Computed values

Task: estimate the LDA result for In3NSb2 (space group #71).
Answer: average DOS within approximately ±0.2 eV of the Fermi level 0.341 states/eV per atom

Task: estimate the PET-OMat-S (machine-learned potential) result for LiFeNb2O6 (space group #25) (at 8 GPa).
Answer: mean atomic volume 11.4 Å³/atom

Task: estimate the HSE06@PBE result for GeSi5N8 (space group #6) (-1% biaxial strain in the (001) plane).
Answer: computed lowest direct band-gap energy E_dir 5.904 eV

Task: estimate the r²SCAN result for Ta2W2CN3 (space group P4/mmm) (at 8 GPa).
Answer: mean atomic volume 10.3 Å³/atom

Task: estimate the r²SCAN+D3(BJ) result for InGaAlSb3 (space group #156).
Answer: G_H 28.21 GPa, aggregate Young's modulus Y (VRH) 71.73 GPa, elastic modulus C11 92.77 GPa, elastic modulus C12 36.42 GPa, elastic modulus C13 24.82 GPa and elastic modulus C33 113.4 GPa

Task: estimate the GGA-PBEsol result for MgPb2S2Se (space group Imm2) (-1.5% biaxial strain in the (001) plane).
Answer: lattice parameter a 3.939 angstrom, lattice parameter b 5.785 angstrom, lattice parameter c 12.44 angstrom, density 6.816 g/cm³, average nearest-neighbor distance ⟨d_NN⟩ 2.741 angstrom and shortest Mg nearest-neighbour distance 2.594 angstrom

Q: What does GGA-PBE give for Ge2As2STe4 (space group #8)?
A: The mean atomic volume is 29.0 Å³/atom.

Task: estimate the GGA-PBEsol result for LiAgPbN2 (space group #115).
Answer: computed E_g 0.00 eV

Q: What does GGA-PBE give for SnGeSe4 (space group I-4) (+1.5% biaxial strain in the (001) plane) (remark: without LO-TO splitting)?
A: The ω_max(Γ) is 269 cm-1.

Q: What does HSE03 give for ZrTiO4 (zirconium titanate) (space group #12) (+0.75% biaxial strain in the (010) plane)?
A: The computed E_g is 4.77 eV.
In the lab, unstrained ZrTiO4 (alloy, Pbcn) shows a band gap of 3.65 eV (diffuse reflectance at room temperature).

Q: What does MACE-MPA-0 (machine-learned potential) give for RuNbO4 (space group #65)?
A: The lowest q = 0 optical phonon frequency ν_opt (minus sign if imaginary) is -98.78 cm-1.

Q: What does RPBE give for SnSiO4 (space group P-6m2) (remark: doubtful)?
A: The reciprocal of the direction-averaged inverse hole effective mass is 5.538 m_0.